Calculated properties

DFT-PBE run on cubic zirconium dioxide, at 12 GPa finished: computed E_g = 3.44 eV; vs experiment: ZrO2 (cubic fluorite, Fm-3m) at ambient pressure: band gap 5.8 eV (indirect)
hybrid DFT (HSE06) run on YSc2AlN4 [Cm, no. 8], Cm order with 54% unlike pairs finished: computed E_g = 1.38 eV
GW (G0W0 from PBE) run on β-GaS [P63/mmc], -1.5% biaxial strain in the (0001) plane finished: computed E_g = 2.49 eV; vs experiment: unstrained GaS (P63/mmc): band gap 2.5 eV
DFT-PBE run on CoNi2GeAl2 [P4mm, no. 99], -1.2% uniaxial strain along [110] finished: computed E_g = 0.00 eV
HSE06@PBE run on HfSi2O6 [C222, no. 21], -2% uniaxial strain along [010] finished: computed E_g = 6.62 eV
GW (G0W0 from PBE) run on Ba2AlTaO6 (barium aluminum tantalate) [P4/mmm, no. 123] finished: computed E_g = 2.44 eV
RPBE run on β-GaAlO3 [C2/m] finished: computed E_g = 2.92 eV; vs experiment: GaAlO3 (alloy, R-3c): band gap 6.45 eV (film, XPS energy-loss onset)
GW (G0W0 from PBE) run on Al2SeS [P-6m2], at 1 GPa finished: computed E_g = 2.05 eV
DFT-PBE run on W2MoC3 [P-6m2, no. 187], +1% uniaxial strain along [11-20] finished: computed E_g = 0.00 eV
GW (G0W0 from PBE) run on cubic LaAlO3 [Pm-3m], at 12 GPa finished: computed E_g = 4.93 eV; vs experiment: LaAlO3 (rhombohedral perovskite, R-3c) at ambient pressure: band gap 5.5 eV (single crystal, 300 K, VUV optical absorption)
AM05 run on LaYAl2O6 [R32, no. 155] finished: computed E_g = 4.51 eV
DFT-PBEsol run on Ag2GaAlO4 [P-3m1] finished: computed E_g = 1.07 eV